LAK run on titanium arsenide (TiAs) (space group P-6m2) finished: net magnetization = 0.46 Bohr magnetons per atom
rSCAN run on tantalum niobium carbide (TaNb₃C₄) (space group Pm-3m) finished: calculated VBM–CBM gap = 0.00 eV
r2SCAN run on hexagonal La₂O₃, -3% uniaxial strain along [11-20] finished: volume = 16.4 Å3/atom; vs observed: unstrained La2O3 (Ia-3): volume 18.62 Å³/atom (diffraction)
HSE06 run on Ga₂Al₂As₂PSb (space group P2) finished: calculated VBM–CBM gap = 1.14 eV
PBEsol run on TaSi4GeC4 (space group Cm) finished: lowest ω_opt(Γ) (< 0 if imaginary) = 94.50 cm-1
HSE06 run on RbBaBO3 (space group C2/m) finished: calculated Eg (direct) = 4.955 eV
WC run on Al₃GaN₂AsSb (space group Pmm2) finished: N(E) within ~0.4 eV of EF = 0.176 states/eV per atom
rev-vdW-DF2 run on K₂PtSeS (space group C2/c) finished: modulus of rigidity (Hill average) = 18.13 GPa, Hill-averaged Young's modulus = 46.43 GPa, highest zone-center phonon frequency of the computed cell = 302.5 cm-1, energy of mixing ΔE_mix (reference states: K₂PtSe₂ and K₂PtS₂, both in space group Immm) = 8.778 meV/atom, Poisson's ratio (Hill) = 0.280, polycrystalline P-wave velocity = 3.455 km/s